First-principles data

At the HSE06 level, Cd2Sb2O7 (Fd-3m) shows a calculated band-gap energy of 2.34 eV. At the HSE06 level, SnTe5 (P2/m) shows a calculated band-gap energy of 0.00 eV. At the HSE06 level, zincblende AlP (F-43m) shows a calculated band-gap energy of 2.29 eV. In experiments on AlP (F-43m), the band gap is 2.45 eV (300 K, indirect). At the DD-RSH-CAM with spin-orbit coupling level, LaV3O9 (P2_1/m) shows a calculated band-gap energy of 5.66 eV. At the HSE06 level, As2Te2S (R-3m) shows a calculated band-gap energy of 1.01 eV. At the HSE06 level, LiCaAs (Pnma) shows a calculated band-gap energy of 1.80 eV. At the HSE06 level, VO2 (P-1) shows a calculated band-gap energy of 1.78 eV. Experiment gives it a band gap of 0.6 eV (infrared micro-reflectance and micro-ellipsometry). At the HSE06 level, K2SiN2 (Ibam) shows a calculated band-gap energy of 3.22 eV. According to DD-RSH-CAM with spin-orbit coupling, cubic spinel ZnIn2O4 has a calculated band-gap energy of 4.19 eV. At the an optimally tuned hybrid with spin-orbit coupling level, α-As2Se3 shows a calculated band-gap energy of 2.10 eV. When As2Se3 (P21/c) is measured, the band gap is 1.8 eV. According to r²SCAN, ThAu2Cd (Fm-3m) has a calculated band-gap energy of 0.00 eV. At the r²SCAN level, YCo2Ga3 (P6/mmm) shows a calculated band-gap energy of 0.00 eV. According to r2SCAN+rVV10, Mg3SbN (Pm-3m) has a calculated band-gap energy of 1.22 eV. Measurements on Mg3SbN (Pm-3m) find a smallest direct gap of 1.3 eV (film, 295 K, optical absorption onset). According to HSE06, Cu3SiO4 (I-42m) has a calculated band-gap energy of 0.63 eV. At the HSE06 level, Bi6TeO12 (R-3) shows a calculated band-gap energy of 3.52 eV. According to HSE06, LiCuO (I4/mmm) has a calculated band-gap energy of 2.29 eV. According to HSE06, Ag2MgSiSe3S (Cm) has a calculated band-gap energy of 1.91 eV. According to HSE06, SiI2Br (C2/m) has a calculated band-gap energy of 4.00 eV. According to r2SCAN+U, orthorhombic CaVO3 (Pnma) has a calculated band-gap energy of 0.34 eV. At the HSE06 level, SrTeO3 (P2_1/m) shows a calculated band-gap energy of 3.08 eV. According to r²SCAN, La4NiRh3 (Pmm2) has a calculated band-gap energy of 0.00 eV. At the HSE06 level, Hf7ZrO16 (P1) shows a calculated band-gap energy of 5.93 eV. At the HSE06 level, Cu2Al2Se3S (C2) shows a calculated band-gap energy of 2.51 eV. At the r²SCAN level, LiAlSe2 (I-42d) shows a calculated band-gap energy of 3.54 eV. Measurements on LiAlSe2 (Pna21) find a band gap of 3.6 eV (powder, optical band gap). At the r²SCAN level, hauerite (MnS2) (Pa-3) shows a calculated band-gap energy of 1.08 eV. Measurements on it find a band gap of 2.0 eV (approximate value quoted from Zhou et al.). At the HSE06 level, Ba5Bi2Te2S6 (P-3m1) shows a calculated band-gap energy of 1.11 eV. At the HSE06 level, KLiBeH4 (P6_3) shows a calculated band-gap energy of 6.40 eV. At the r2SCAN+U level, Mn2VSbO6 (Pnma) shows a calculated band-gap energy of 2.40 eV. At the HSE06 level, CuMg2InSe4 (I-42m) shows a calculated band-gap energy of 1.87 eV. At the HSE06 level, KZnAs (P6_3/mmc) shows a calculated band-gap energy of 1.16 eV. According to HSE06, Sm2PdO4 (Cmce) (remark: 4f levels left out) has a calculated band-gap energy of 1.68 eV. According to HSE06, CsLuCdTe3 (Cmcm) has a calculated band-gap energy of 2.19 eV.